Simulation summary

CoFe2MnB2 (Cm, No. 8) by PBEsol → lattice constant a 6.987 Å, lattice constant b 4.121 Å, lattice constant c 4.985 Å, density 8.014 g/cm³, mean distance to the nearest neighbour 2.106 Å, β of the conventional cell 134.5 °
InSc3Y4N8 (P2/m, No. 10), +2% uniaxial strain along [001] by PBEsol → lattice constant a 5.708 Å, lattice constant b 3.314 Å, lattice constant c 11.21 Å, density 5.697 g/cm³, mean distance to the nearest neighbour 2.317 Å, shortest distance from N to its first shell of neighbours 2.269 Å
In2Tl2IClBr2 (P4mm, No. 99) by PBE → lattice constant a 5.760 Å, lattice constant c 8.456 Å, density 5.685 g/cm³, mean distance to the nearest neighbour 3.269 Å
AlIn2P3 (I-4m2, No. 119) by PBE → lattice constant a 4.099 Å, lattice constant c 17.41 Å, density 3.967 g/cm³, mean distance to the nearest neighbour 2.487 Å
Cd2SeTe (P3m1, No. 156) by PBE → lattice constant a 4.518 Å, lattice constant c 7.394 Å, density 5.481 g/cm³, mean distance to the nearest neighbour 2.725 Å
Ta3Nb3Sn2 (Pmm2), +2% uniaxial strain along [100] by PBEsol → lattice constant a 5.305 Å, lattice constant b 5.297 Å, lattice constant c 5.216 Å, density 12.00 g/cm³, mean distance to the nearest neighbour 2.683 Å, shortest distance from Nb to its first shell of neighbours 2.578 Å
GeSi3O8 (P3, No. 143), -1.6% uniaxial strain along [0001] by PBEsol → lattice constant a 5.098 Å, lattice constant c 8.615 Å, density 2.439 g/cm³, mean distance to the nearest neighbour 1.620 Å, shortest distance from O to its first shell of neighbours 1.598 Å, longest distance from O to its first shell of neighbours 1.738 Å
antiperovskite InCo3N by PBE → lattice constant a 3.853 Å, density 8.874 g/cm³, mean distance to the nearest neighbour 2.086 Å, shortest distance from N to its first shell of neighbours 1.926 Å, longest distance from N to its first shell of neighbours 1.926 Å [measured: a = 3.854 Å (powder diffraction)]
Ni2CoMn (Pmmm, No. 47), +0.5% uniaxial strain along [100] by PBEsol → lattice constant a 2.474 Å, lattice constant b 3.495 Å, lattice constant c 4.943 Å, density 8.984 g/cm³, mean distance to the nearest neighbour 2.442 Å, shortest distance from Co to its first shell of neighbours 2.459 Å
ZrTiCrN3 (Imm2, No. 44), -0.5% biaxial strain in the (001) plane by PBE → lattice constant a 3.059 Å, lattice constant b 4.374 Å, lattice constant c 9.191 Å, density 6.295 g/cm³, mean distance to the nearest neighbour 2.107 Å, shortest distance from Cr to its first shell of neighbours 2.068 Å
Zr2Ti2Hf3Si5 (C2), at 1.5 GPa by r²SCAN → lattice constant a 9.504 Å, lattice constant b 8.490 Å, lattice constant c 5.180 Å, density 7.582 g/cm³, mean distance to the nearest neighbour 2.713 Å, shortest distance from Si to its first shell of neighbours 2.653 Å
nickel (Ni) (P6_3/mmc, No. 194), no spin by PBEsol → lattice constant a 2.442 Å, lattice constant c 8.010 Å, density 9.424 g/cm³, mean distance to the nearest neighbour 2.442 Å [measured: Ni (fcc, Fm-3m): density 8.908 g/cm³]
MoSSe (P-6m2, No. 187) by PBE+D3(BJ) → lattice constant a 3.211 Å, lattice constant c 12.41 Å, density 6.203 g/cm³, mean distance to the nearest neighbour 2.465 Å
Eu2BN2F (Pnma) by PBE+U → lattice constant a 11.69 Å, lattice constant b 3.909 Å, lattice constant c 9.173 Å
Nb4CN3 (Imm2), +2.4% uniaxial strain along [010] by PBEsol → lattice constant a 2.945 Å, lattice constant b 11.66 Å, lattice constant c 5.099 Å, density 8.074 g/cm³, mean distance to the nearest neighbour 2.235 Å, shortest distance from C to its first shell of neighbours 2.232 Å
Co2FeMn (P2/m, No. 10) by PBE → lattice constant a 2.476 Å, lattice constant b 4.014 Å, lattice constant c 4.708 Å, density 8.224 g/cm³, mean distance to the nearest neighbour 2.451 Å, β of the conventional cell 99.40 °